DFT results

Crystal  Space group  experiment  Functional  Result
MnV<sub>5</sub>Cl<sub>12</sub>  #12  -  r2SCAN+U+rVV10  electron mass within layers 3.6 m_e; electron density of states mass 8.4 m_e; effective density of conduction states at 300 K 6.2e+20 per cm³; distance to the next conduction band of its spin 0.00 eV; hole mass 5.1 m_e; hole mass within layers 3.5 m_e
C<sub>11</sub>H<sub>18</sub>N<sub>6</sub>  #2  -  r2SCAN+rVV10  energy above hull 191 meV/atom; cohesive energy 4.50 eV/atom; density 1.42 g/cm³
Ca<sub>3</sub>YPu<sub>2</sub>N<sub>6</sub>  #12  -  DFT-r2SCAN  states at Fermi level with spin-orbit coupling 0.39 per eV per atom
Zr4Ta3  P6/mmm  -  DFT-r2SCAN  mean Bader basin volume (Zr) 18.9 Å³; mean Bader basin volume (Ta) 23.7 Å³
BaPd<sub>2</sub>Al  #59  -  DFT-r2SCAN  nearest neighbours (Pd–Al) 2.57 Å; nearest neighbours (Ba–Pd) 3.34 Å
Y<sub>2</sub>VO<sub>4</sub>(AsO<sub>4</sub>)  #119  -  DFT-HSE06  computed least direct gap 5.06 eV; computed band gap with spin-orbit coupling 5.06 eV
La<sub>5</sub>GaTe<sub>4</sub>  #87  -  r2SCAN+rVV10  field gradient Vzz (Ga) 2.48 ×10²¹ V/m²; field gradient's asymmetry (Ga) 0.00; quadrupole coupling size (Ga) 10.2 MHz; highest NQR line (Ga) 5.12 MHz; field gradient Vzz (Te) 3.81 ×10²¹ V/m²; field gradient's asymmetry (Te) 0.38
Rb2PbUO6  Fm-3m  -  DFT-r2SCAN  energy above hull 5 meV/atom; cohesive energy 4.96 eV/atom; density 7.55 g/cm³; formation energy with spin-orbit coupling -2.272 eV/atom
löllingite-type RuAs<sub>2</sub>  -  -  DFT-r2SCAN  gap slope with pressure 0.0 meV/GPa; computed gap slope with log volume -0.01 eV; computed least direct gap slope with log volume -1.32 eV; hydrostatic bulk modulus 161 GPa
ScCo<sub>4</sub>Pd  #216  -  DFT-r2SCAN  shear modulus 68.6 GPa; Young's modulus 181 GPa; Poisson ratio 0.32; density 8.23 g/cm³; hydrostatic bulk modulus 167 GPa; universal anisotropy index 0.11
RbAgS  #194  -  r2SCAN+rVV10  energy above hull 0.0 meV/atom; cohesive energy 3.14 eV/atom; density 4.75 g/cm³
TiNb<sub>2</sub>Ir  #131  -  DFT-r2SCAN  nearest neighbours (Nb–Nb) 2.54 Å; nearest neighbours (Ti–Ti) 2.56 Å; nearest neighbours (Nb–Ir) 2.85 Å
V2MoTe2Se4  P3m1  -  r2SCAN+rVV10  energy of formation -0.64 eV/atom
Tl<sub>2</sub>AgBiBr<sub>6</sub>  #14  -  r2SCAN+rVV10  band centre from the valence band top (filled shells, Bi 6s) -10.03 eV; electrons per atom (filled shells, Bi 6p) 2.0; electrons per atom (filled shells, Br 4p) 5.4; band centre from the valence band top (filled shells, Br 4p) -2.25 eV
Na2Mn3Br6Cl2  R-3m  -  DFT-HSE06  sizes of the largest moments within atomic spheres (Mn) 4.53 μB
LaPdPtAl  P-6m2  -  DFT-r2SCAN  mean Bader basin volume (La) 21.8 Å³; mean Bader basin volume (Pd) 23.4 Å³; mean Bader basin volume (Pt) 28.4 Å³; mean Bader basin volume (Al) 9.4 Å³
KUO<sub>3</sub>Br  #63  -  r2SCAN shifted to the HSE06 gap+SOC  refractive index at long wavelengths 1.85; electronic permittivity 3.41; refractive index at 589 nm 1.91; birefringence at long wavelengths 0.081; birefringence at 589 nm 0.132; Abbe number 17
Sr<sub>3</sub>EuCl<sub>8</sub>  #139  -  r2SCAN+rVV10  volume 27.8 Å³/atom
beta-CdP2  P43212  refractive index 3.422 (single crystal, at 632.8 nm, in the basal plane, 293 K), refractive index 3.281 (single crystal, at 632.8 nm, along c, 293 K)  r2SCAN shifted to the HSE06 gap  refractive index at 589 nm (across c) 3.33; refractive index at 589 nm (along c) 3.23
Fr<sub>2</sub>RbAmCl<sub>6</sub>  #225  -  r2SCAN+rVV10  field gradient Vzz (Cl) 1.69 ×10²¹ V/m²; field gradient's asymmetry (Cl) 0.30; quadrupole coupling size (Cl) 3.34 MHz; highest NQR line (Cl) 1.70 MHz
YbMgGa<sub>4</sub>  #187  -  DFT-r2SCAN  field gradient Vzz (Mg) -0.39 ×10²¹ V/m²; field gradient's asymmetry (Mg) 0.00; quadrupole coupling size (Mg) 1.87 MHz; highest NQR line (Mg) 0.560 MHz
Zn<sub>5</sub>In  #12  -  DFT-r2SCAN  plasma frequency 8.14 eV; rms Fermi velocity 12.8 ×10⁵ m/s; resistivity times mean free path 10.1 ×10⁻¹⁶ Ω m²; lowest plasma frequency 7.21 eV; highest plasma frequency 9.17 eV; resistivity times mean free path along best axis 7.93 ×10⁻¹⁶ Ω m²
CeNBr  #129  -  DFT-HSE06  computed least direct gap 2.52 eV; computed band gap with spin-orbit coupling 2.39 eV; computed least direct gap with spin-orbit coupling 2.40 eV
HfNiCu  #107  -  DFT-r2SCAN  energy of formation -0.33 eV/atom
Y<sub>3</sub>Cu<sub>2</sub>Zn  #164  -  DFT-r2SCAN  volume 21.4 Å³/atom
TlCdPuCl<sub>6</sub>  #163  -  r2SCAN+rVV10  sizes of spin moments (with spin-orbit coupling, Pu) 4.55 μB; net spin moment (with spin-orbit coupling) 4.86 μB per formula unit
Sr<sub>3</sub>MgZn  #63  -  DFT-r2SCAN  elastic constant (C44) 13.6 GPa; elastic constant (C55) 10.9 GPa; elastic constant (C66) 13.4 GPa
CaCrO<sub>3</sub>  #2  -  r2SCAN+U  magnetisation 0.40 T
Zr<sub>2</sub>Pt<sub>9</sub>Ag  #123  -  DFT-r2SCAN  unscreened plasma energy of free electrons 4.35 eV; least unscreened plasma energy over polarisations 3.77 eV; sunlight absorbed by an opaque piece 40 %; daylight through a 10 nm film 10 %; width of hyperbolic range 0.00 eV; mean interband ε2 from 800 to 2500 nm 29
wurtzite LaN  -  LaN (B1, Fm-3m): Debye temperature 300 K (calorimetric, computed per mole of metal atoms, not per mole of all atoms, low-temperature specific heat)  DFT-r2SCAN  bulk over shear modulus 4.23; longitudinal sound speed 4.49 km/s; transverse sound speed 1.90 km/s; mean sound speed 2.15 km/s; Debye temperature 229 K; minimum lattice thermal conductivity 0.59 W/(m K)
Y3Ag4Sn4  Immm  -  DFT-r2SCAN  field gradient Vzz (Ag) -3.09 ×10²¹ V/m²; field gradient's asymmetry (Ag) 0.32
KBiMnCl<sub>6</sub>  #163  -  r2SCAN+U+rVV10  site moments (Mn) 4.50 μB